First-principles data

GaAlB2As4 [Pmm2]; PBE+rVV10L; calculated band gap 0.80 eV
Bi4Sb2Te9 [C2/m]; PET-OMat-S+D3(BJ) (machine-learned potential); atomic volume 33.3 A^3/atom
ScGaN2 [R-3m]; GW (G0W0 from PBE); calculated direct gap Eg,dir 4.061 eV
TiPtPd2Si4 [No. 6], [010], [001] shear strain component = +4.5%; DFT (PBE); density of states within about 0.2 eV of the Fermi energy 0.537 states/eV per atom; energy difference ΔE with respect to the unstrained lattice 6.035 meV atom⁻¹; shear stress component 2.858 GPa
CsRbNiF6 [F-43m]; MACE-MPA-0 (machine-learned potential); atomic volume 19.5 A^3/atom
MgMnTe2 [Pmn21]; DFT (PBE) (remark: not the ground state); magnetic moment 1.25 μB per atom
Ruddlesden-Popper Sr2ZrO4 [No. 139], biaxial ε∥ = +1.6%, (001) plane; RPBE; calculated band gap 3.06 eV
SnZnS2 [No. 160], biaxial ε∥ = +1.2%, (0001) plane; HSE06@PBE; calculated direct gap Eg,dir 1.466 eV
zinc-blende GeC [F-43m], -2.25% biaxial strain in the (110) plane; GW (G0W0 from PBEsol); calculated band gap 2.02 eV
L11 NiCu; DFT (PBE); Fermi-surface average of vF 3.537 10⁵ m/s
Mg2CdGe3O6 [Cm]; DFT (PBEsol); formation energy per atom -1.63 eV atom⁻¹
Na2ScBiSb [No. 129]; DFT (PBEsol); formation energy per atom -0.15 eV atom⁻¹
W4NbC5 [No. 139]; PW91; density of states within about 0.2 eV of the Fermi energy 0.476 states/eV per atom
Ge2HfSnO6 [No. 107], at a pressure of 6 GPa; DFT (PBEsol); calculated direct gap Eg,dir 2.484 eV
Li6Hf2O7 [C2/c]; HSE06@PBE; calculated direct gap Eg,dir 5.942 eV
PtCu3Sn4 [No. 10], biaxial ε∥ = -2%, (010) plane; vdW-DF-cx; calculated band gap 0.00 eV
NiCuAl4 [No. 123]; MACE-MPA-0 (machine-learned potential); frequency of the lowest Γ-point optical mode (negative values denote imaginary frequencies) 90.62 cm⁻¹
Al4P3As [R3m], -0.5% uniaxial strain along [11-20]; WC; directional harmonic mean hole mass ⟨1/mh*⟩⁻¹ 0.383 m0
BiPd [Cmc21]; MACE-MPA-0 (machine-learned potential); atomic volume 21.9 A^3/atom [experiment: volume = 20.90 Å³/atom (diffraction)]
Ba2SbNbTe6 [P-3m1]; DFT (PBEsol); formation energy per atom -0.69 eV atom⁻¹
Mg2Cd3Zn3O8 [No. 156]; DFT (PBE); calculated direct gap Eg,dir 0.371 eV
SiC [No. 166], -1.6% [11-20] uniaxial strain; MEAM (force field); frequency of the lowest Γ-point optical mode (negative values denote imaginary frequencies) 331.6 cm⁻¹
W3GaC [No. 221]; SevenNet-l3i5 (machine-learned potential); longitudinal wave speed cL in a polycrystal 4.512 km/s; isotropic aggregate VS 1.826 km/s; ΘD (elastic) 252.8 K
VHf2NbO8 [No. 35]; MACE-MPA-0 (machine-learned potential) (remark: without LO-TO splitting); ω_max(Γ) 746 cm⁻¹
open-framework Si (Si24) [Cmcm], +3% biaxial strain in the (100) plane; DFT (PBEsol); calculated band gap 0.32 eV [experiment: unstrained Si (orthorhombic o-Si24 (CAS zeolite type), Cmcm): band gap = 1.3 eV (quasidirect, approximate)]
Ag2HgBi [No. 216]; PBE+D3(BJ); density of states within about 0.2 eV of the Fermi energy 0.582 states/eV per atom; Fermi-surface average of vF 8.061 10⁵ m/s
InB6Sb7 [No. 160]; DFT (PBE); formation energy per atom 0.38 eV atom⁻¹
Zr2CN [No. 69]; DFT (LDA); atomic volume 12.1 A^3/atom
MnSeO4 [No. 63], AFM stacking of FM (001) layers; WC; magnetic moment 0.00 μB per atom
ordered Sc2Se1.5Te1.5 [No. 12]; rev-vdW-DF2; avg. NN distance at the Sc site (6 neighbors) 2.832 Å
PNbS5 [No. 6]; PET-MAD-S 1.6 (machine-learned potential) (remark: doubtful: it relaxed to a cell whose proportions differ from the given one's by over 8%); GH 6.98 GPa; isotropic Young's modulus in the Voigt–Reuss–Hill (VRH) scheme 17.23 GPa; Voigt-Reuss-Hill Poisson ratio ν_VRH 0.234; longitudinal wave speed cL in a polycrystal 2.861 km/s; isotropic aggregate VS 1.686 km/s; ΘD (elastic) 184.4 K
CoPdNi6 [No. 123]; DFT (r2SCAN); density of states within about 0.2 eV of the Fermi energy 1.068 states/eV per atom; spin polarisation near the Fermi level -72.47 %; maximum local spin moment 2.060 Bohr magnetons